Computed values

B2 CsCl, +0.5% (001) biaxial strain
functional: PET-OMat-S (machine-learned potential)
energy relative to the unstrained cell: 0.210 meV/atom
mean in-plane stress, positive in tension: 0.178 GPa

zinc-blende SiGe (F-43m)
functional: DFT-r2SCAN
theoretical band gap: 0.78 eV
measured: Si0.5Ge0.5 (alloy, amorphous): optical gap 1.43 eV (film, hydrogenated a-Si,Ge:H, about 50 at.% Ge, magnetron sputtered, Tauc plot)

orthorhombic BaCaAu2Si2 (Pmm2, no. 25), uniaxial [001] strain of -1.5%
functional: DFT-PBE
density of states within about 0.2 eV of the Fermi level: 0.542 states/eV per atom

tetragonal ordered W0.5Mo0.5O3 (P4/nmm, no. 129), +0.5% (110) biaxial strain
functional: HSE06@PBE
theoretical band gap: 1.49 eV

rhombohedral ordered Cd0.5Zn0.5S (R3m, no. 160)
functional: DFT-PBEsol
volume: 21.9 Å³/atom

tetragonal LiZnNbO4 (P4122, no. 91), +0.5% (100) biaxial strain
functional: SevenNet-0 (machine-learned potential)
energy relative to the unstrained cell: 0.326 meV/atom
mean in-plane stress, positive in tension: 0.889 GPa

tetragonal Li2TaVO6 (P4/m, no. 83)
functional: DFT-PBE
theoretical smallest direct gap: 1.034 eV

rock-salt TaC
functional: DFT-PBE
bulk modulus: 326 GPa
measured: bulk modulus 330 GPa

CrMnSe2 (P-3m1), at 5 GPa
functional: DFT-r2SCAN
remark: not the ground state
density of states within about 0.2 eV of the Fermi level: 0.493 states/eV per atom
spin polarisation near the Fermi level: 25.48 %
largest spin moment on one atom: 3.980 μB

calcite-type VBO3
functional: HSEsol
net moment: 0.40 μB/atom
measured: saturation moment per atom 0.362 μB (single crystal, static magnetisation)

orthorhombic Ba2ZrTiO6 (Amm2, no. 38)
functional: DFT-PBE
theoretical smallest direct gap: 3.127 eV

TiCu (P-6m2)
functional: DFT-PBE
volume: 14.4 Å³/atom
measured: TiCu (P4/mmm): volume 14.08 Å³/atom (diffraction)

W3Ti4MoSi8 (Pm), +0.8% biaxial strain in the (010) plane
functional: DFT-PBEsol
density of states within about 0.4 eV of the Fermi level: 0.635 states/eV per atom
energy relative to the unstrained cell: 1.865 meV/atom
mean in-plane stress, positive in tension: 2.392 GPa

tetragonal Ba2TiTaO6 (P4/mmm, no. 123), +1% (001) biaxial strain
functional: DFT-PBE
density of states within about 0.2 eV of the Fermi level: 0.226 states/eV per atom

hexagonal HfNbN2 (P-6m2, no. 187), uniaxial [11-20] strain of +2%
functional: DFT-r2SCAN
volume: 11.2 Å³/atom

orthorhombic ordered NbAs0.5P0.5 (Imm2, no. 44), uniaxial [001] strain of +0.75%
functional: PET-OMat-S (machine-learned potential)
volume: 17.1 Å³/atom